Simulation summary

Compound  Space group  Case  lab value  Theory  Remark  net magnetization [μ_B/atom]
monoclinic PdNi₂  C2/c, monoclinic  -  -  DFT-PBE  -  0.56
monoclinic CrMnV₂O₈  C2/m, monoclinic  -  -  DFT-PBE  -  0.58
monoclinic VNb₂TaO₈  P2/m, monoclinic  -1.5% biaxial strain in the (100) plane  -  PBE+U  -  0.18
tetragonal SrMnSbF  P4/nmm, tetragonal  +1.5% biaxial strain in the (001) plane, other dimensions held  -  DFT-PBEsol  -  0.00
T′-Pr₂CuO₄  I4/mmm, tetragonal  at 5 GPa  -  DFT-PBE  -  0.50
EuAg4In8  Fmmm  -  -  PBE+U  -  0.00
face-centered cubic Co  -  -  saturation moment per atom = 1.7 μB (fcc, bulk phase value)  WC  -  1.66
triclinic Ca₅V₃O₁₂  P1̄, triclinic  -  -  PBE+U  -  0.05
cubic TmN  Fm3̄m, cubic  -  -  PW91  -  0.95
Na2SnCr3O8  P63mc  -  -  DFT-r2SCAN  -  0.57
orthorhombic CoPtNi₂  Pmmm, orthorhombic  -  -  LAK  -  0.99
orthorhombic MgFe₂Al₂O₆  Pnnm, orthorhombic  -  -  DFT-r2SCAN  -  0.00
MnGa₂S₄  -  two-dimensional (2D) nanosheet, +0.75% biaxial strain in its plane  -  PBE+rVV10L  -  0.63
tetragonal MnCoPt  I4mm, tetragonal  +1.5% biaxial strain in the (100) plane, other dimensions held  -  DFT-PBEsol  -  0.00
tetragonal CrMnSe₂  P4/mmm, tetragonal  -  -  WC  -  2.14
rhombohedral PbFe₂TiO₆  R3, rhombohedral  on the lattice of PbFe2SnO6  -  PW91  -  0.00
hexagonal CsMnI₃  P6₃/mmc, hexagonal  -3.6% biaxial strain in the (0001) plane  -  DFT-r2SCAN  -  0.00
cubic Cs₃CoF₆  Fm3̄m, cubic  -  -  DFT-HSE06  not the ground state  0.40
tetragonal Li₂FeTe₂  P4̄m2, tetragonal  +1% biaxial strain in the (001) plane, other dimensions held  -  DFT-PBE  not the ground state  0.80
Ir2FeSn  Fm-3m  -  -  DFT (LDA)  -  0.88
L10 FeNi  P4/mmm, tetragonal  -  Fe0.5Ni0.5 (alloy, Fm-3m): saturation moment per atom = 1.69 μB (experimental value quoted from Swartzendruber et al.)  DFT-PBEsol  -  1.57
orthorhombic FeGe₂  Fmmm, orthorhombic  -  -  PW91  -  0.00
NbCr3C4  Pmmm  on the lattice of VCr3C4  -  DFT-PBE  -  0.27
cubic WMn₂Al  Fm3̄m, cubic  -  -  DFT-PBEsol  -  0.24
triclinic Li₂CuW₂O₈  P1̄, triclinic  +1.5% uniaxial strain along [100]  -  DFT-PBE  -  0.08
orthorhombic HMnO₂  Pmn2₁, orthorhombic  -  -  HSE03  not the ground state  1.00
MgNiO2  R-3m  -  -  mBJ  -  0.00
orthorhombic BaCoSO  Cmcm, orthorhombic  spins alternating (100) planes  -  DFT-PBEsol  -  0.00
monoclinic CrFeCl₄  Cm, monoclinic  -  -  DFT (LDA)  -  1.31
full-Heusler Co₂FeAl  -  -  saturation moment per atom = 1.32 μB (L2_1, 4 K)  DFT-PBE  -  1.25
cubic Mo₆CoIr  Pm3̄, cubic  -0.75% biaxial strain in the (111) plane  -  DFT-PBE  -  0.23
tetragonal Fe₂PtNi₉  P4/mmm, tetragonal  +3% biaxial strain in the (001) plane  -  DFT-PBEsol  -  0.95